Task: estimate the DFT-PBE result for tetragonal Si<sub>5</sub>CGe<sub>4</sub> in I-4m2, No. 119.
Answer: lattice constant a 3.775 Å and lattice constant c 26.90 Å

Task: estimate the DFT-PBE result for Pb2TiSnO6 in I4mm.
Answer: lattice constant a 5.484 Å and lattice constant c 9.912 Å

Q: What does DFT-PBE give for orthorhombic PVO<sub>4</sub> in Cmcm, No. 63 (remark: not the ground state)?
A: The lattice constant a is 5.275 Å, the lattice constant b is 7.916 Å, the lattice constant c is 6.438 Å, the density is 3.606 g/cm³, the mean distance to the nearest neighbour is 1.623 Å and the mean distance from P to its 4 nearest neighbours is 1.564 Å.
Experiment gives PVO4 (Cmcm) a = 5.232, b = 7.774, c = 6.285 Å (diffraction, on the paper's own axes).

Task: estimate the DFT (r2SCAN) result for a Sb-for-Te substitution (next to 3 Cd and 1 Mg) in trigonal ordered Mg<sub>0.5</sub>Cd<sub>0.5</sub>Te in P3m1, No. 156 (site fraction 1/18).
Answer: lattice constant a 4.588 Å, lattice constant c 7.568 Å, mean distance from the doped site to its 4 nearest neighbours 2.794 Å and change in volume per atom -0.061 %